When CN2Nb6 (P312) is calculated with SevenNet-0 (machine-learned potential), the formation energy from the elements is -0.74 eV atom⁻¹.

We ran PBEsol on NiSi2 (nickel disilicide) (Fm-3m) and found that its mass density is 4.871 g/cm3, its avg. NN distance r_NN is 2.334 angstrom, its lattice parameter along the a axis is 5.390 angstrom and its mean distance d_avg of the 8 nearest atoms from the Ni site is 2.334 angstrom. In experiments on it, the density is 4.83 g/cm³ and a = 5.395 Å (fluorite).

When Ti3Al (trititanium aluminide) (P6_3/mmc) (-1.5% biaxial strain in the (0001) plane) is calculated with EAM (force field), the average volume per atom is 16.9 A^3/atom. Experimentally, unstrained Ti3Al (P63/mmc) has a volume of 16.72 Å³/atom (300 K, diffraction).

We ran MACE-MPA-0 (machine-learned potential) on PtSb3Sc5 (P6_3/mcm) (+3% biaxial strain in the (0001) plane) and found that its E(ε) − E(0) is 19.63 meV per atom and its average of the two in-plane principal stresses (tension taken as positive) is 4.634 GPa.